Simulation summary

At the DFT-r2SCAN level, LaOF (F-43m, cubic) shows an ion-clamped dielectric constant of 3.54, a frequency of the lowest-lying optic mode at the zone centre of 231 cm^-1 and a wavenumber of the highest vibrational mode at the Brillouin zone center with TO–LO splitting of 497 cm^-1.

At the DFT-r2SCAN level, Tl9Te7 (thallium telluride) (I4/m, tetragonal) (element: Te) shows a mean Te 3d5/2 core-level shift due to screening of 0.16 eV.

According to DFT-r2SCAN, the Ba-Rh compound BaRh2 (Fd-3m, cubic) has an average C_abs/V of a small sphere in water (λ = 700–1350 nm) of 5.9 μm² per μm³ and an average C_abs/V of a small sphere in water (λ = 400–700 nm) of 18.8 μm² per μm³.

At the rev-vdW-DF2 level, perovskite KMgF3 (Pm-3m) shows an E_form of -3.44 eV atom⁻¹.

At the optB86b-vdW level, Sn2Sb2Po5 (P-3m1) shows an E_form of -0.10 eV atom⁻¹.

According to DFT-r2SCAN, Ca2CdSb2 (calcium cadmium antimonide) (Cmc21, orthorhombic) has a minimum direct band gap in r2SCAN (starting point of the model) of 1.02 eV.

According to DFT-r2SCAN, Na5Bi2H (sodium bismuth hydride) (Amm2, orthorhombic) has a calculated smallest direct gap of 0.37 eV.

At the DFT-HSE06 level, Cs2O (cesium oxide) (P-31m, trigonal) shows a calculated smallest direct gap of 1.74 eV. In experiments on Cs2O (R-3m), the smallest direct gap is 2.2 eV (powder, 4.2 K, optical absorption).

At the DFT-PBEsol level, AcAl2Si2 (P-3m1) shows a square-wire resistivity ρ (w = 8 nm, T = 300 K) of 25.5 μΩ·cm.

At the HSE06+D3 level, TlReO4 (thallium rhenium oxide) (I41/a, tetragonal) shows an E_form of -1.51 eV atom⁻¹.

At the the Bethe-Salpeter equation (on r2SCAN's bands) level, LiGaC4N4 (P-43m, cubic) shows a S1 exciton binding energy (BSE) of 4.370 eV, a splitting between the lowest singlet and the lowest bright exciton of 577 meV, a total oscillator strength of the first bright excitonic transition of 0.20 per nm³, an oscillator strength of the first bright exciton along its strongest polarization direction of 0.2 per nm³ and a S1–T1 exciton energy gap of 1412.9 meV.

According to DFT-r2SCAN, AuGaTe (gold gallium telluride) (R3m, rhombohedral) has an E_form of -0.12 eV atom⁻¹.

At the DFT-PBEsol level, LiYbCu2P2 (lithium ytterbium copper phosphide) (P-3m1, trigonal) shows a f-electron excitation energy to the unoccupied bands in the Hubbard-I approximation of 6.6 eV.

At the PBE0 level, TaCsB2O6 (Cm, monoclinic) shows a calculated smallest direct gap of 6.23 eV, a calculated band gap with SOC of 5.76 eV and a theoretical density of 4.88 g/cm^3.

According to r2SCAN with independent particles and HSE06's gap, at 589 nm, YSBr (Pmmn, orthorhombic) has a refractive-index anisotropy Δn at 589 nm (when below the direct energy gap) of 0.139 and a refractive index n at 589 nm (below the direct band gap) of 2.12.

According to DFT-r2SCAN, CsNb(PO4)2 (C2/m) has a magnetic moment per atom of 0.00 μ_B/atom.